DFT results

## In₄SnS₄ (Pa3̄)
HSEsol results
formation enthalpy: -0.60 eV atom⁻¹

## K3VO4 (P213)
r2SCAN+rVV10 results
average volume per atom: 17.2 A^3/atom
measured: K3VO4 (I-42m): volume 17.82 Å³/atom (diffraction)

## Hf₂Sn₄Ta₂O₁₃ (C222₁)
r2SCAN results
average volume per atom: 14.5 A^3/atom

## orthorhombic palladium disulfide
HSE06 results
calculated direct band gap: 1.74 eV

## KAl3SnP4 (P63mc), temperature: 300
r2SCAN+rVV10 results
lattice contribution to the thermal conductivity at 300 K, maximized over direction (Boltzmann equation, r2SCAN functional): 16.02 W m⁻¹ K⁻¹
isotropic average of the lattice thermal conductivity tensor at 300 K without isotopic disorder (phonon Boltzmann equation, r2SCAN meta-GGA): 11.75 W m⁻¹ K⁻¹
proportion of heat-carrying phonon scattering due to four-phonon interactions in an r2SCAN BTE calculation at 300 K: 10.9 %
phonon mean free path at which the normalized cumulative κ_L reaches 0.5 (BTE with r2SCAN, T = 300 K): 31.8 nm
κ_L along a at 300 K (BTE, r2SCAN): 16.02 W m⁻¹ K⁻¹
lattice thermal cond. κ_latt ∥ b (T = 300 K, r2SCAN, Boltzmann eq.): 16.02 W m⁻¹ K⁻¹

## reidite (ZrSiO4) (I41/a), temperature: 300
r2SCAN results
lattice contribution to the thermal conductivity at 300 K, maximized over direction (Boltzmann equation, r2SCAN functional): 18.45 W m⁻¹ K⁻¹
isotropic average of the lattice thermal conductivity tensor at 300 K without isotopic disorder (phonon Boltzmann equation, r2SCAN meta-GGA): 16.73 W m⁻¹ K⁻¹
proportion of heat-carrying phonon scattering due to four-phonon interactions in an r2SCAN BTE calculation at 300 K: 2.0 %
phonon mean free path at which the normalized cumulative κ_L reaches 0.5 (BTE with r2SCAN, T = 300 K): 54.5 nm
κ_L along a at 300 K (BTE, r2SCAN): 18.45 W m⁻¹ K⁻¹
lattice thermal cond. κ_latt ∥ b (T = 300 K, r2SCAN, Boltzmann eq.): 18.45 W m⁻¹ K⁻¹
measured: ZrSiO4 (zircon, I41/amd): thermal conductivity 0.0401 W/(cm K) (single crystal, in the basal plane, 318.7 K, natural crystal with some impurity)

## CsErO2 (I-42d)
PBE0, of the electrons alone, at long wavelengths results
optical birefringence: 0.024
optical index n: 1.719

## Ba2Hf2Ge3O12 (P212121)
r2SCAN results
calculated density: 6.19 g/cm^3
decomposition energy ΔE_d (compound minus competing phases): 19 meV atom⁻¹
E_coh: 6.08 eV atom⁻¹

## TlBaPbBiAsF₅ (P3m1)
rev-vdW-DF2 results
net magnetic moment μ: 0.00 μB/atom

## C11b niobium disilicide (102)
r2SCAN results
vacuum work function: 4.57 eV
measured: NbSi2 (P6222): work function 4.19 eV (298 K)

## ordered Mg₀.₈Cd₀.₂Sb₂ (I4₁), temperature: 600, bands: hse06, carriers: holes, doping: 19
AMSET without the carriers' screening of phonons (r2SCAN's bands fitted to HSE06's, with spin-orbit coupling) results
thermoelectric power from AMSET for 10¹⁹ holes/cm³ at 600 K: 440 μV/K

## Mo₃Fe₂CuN (Fd3̄m)
r2SCAN results
calculated density: 9.14 g/cm^3
decomposition energy ΔE_d (compound minus competing phases): 73 meV atom⁻¹
E_coh: 5.07 eV atom⁻¹
D(E_F): 0.36 per eV per atom

## KY₂CuO₄ (P3̄m1)
r2SCAN+U results
bulk elastic modulus: 100 GPa

## TmAgTe2 (P-421m), carriers: holes
PBEsol, with the gap widened to HSE06's results
remark: 4f levels left out
high-frequency dielectric constant with the band gap corrected to the HSE06 value: 9.9
static relative permittivity ε_r with the bandgap opened to match HSE06: 20.5

## ErZrRu₂ (Fm3̄m), gap: HSE06, wavelength: 365, period: 100, width: 30, height: 150
Meep, on r2SCAN+U results
WGP extinction ratio at 365 nm: 31.8 dB
TM transmittance of the wire-grid polarizer at 365 nm: 64 %

## RuW₂Te₄ (P1̄), start: r²SCAN, carriers: electrons
G0W0@r2SCAN results
electron effective mass m* from single-shot GW along the axis of smallest mass: 0.56 m₀
largest principal electron effective mass (G₀W₀): 2.91 m₀
assured G0W0 electron DOS effective mass: 1.47 m₀
n-type Fermi surface complexity factor N_v*K* from G0W0: 2.2
assured electron Fermi-surface complexity factor N_v*K* at the G₀W₀ level: 2.2